DFT results

Si2VMo2N5 [R3m], uniaxial strain ∥ [0001]: +0.75% by DFT-PBEsol => lattice constant a 2.752 Å, lattice constant c 40.15 Å, density 6.981 g/cm³, mean distance to the nearest neighbour 1.979 Å, shortest distance from V to its first shell of neighbours 2.060 Å, longest distance from V to its first shell of neighbours 2.233 Å
Ni [Fm-3m] by DFT-PBEsol => lattice constant a 3.462 Å, density 9.396 g/cm³, mean distance to the nearest neighbour 2.448 Å, shortest distance from Ni to another atom 2.448 Å; vs experimental value: a = 3.524 Å (face-centered cubic, 300 K), density = 8890 kg/m³ (298 K, 99.6% Ni)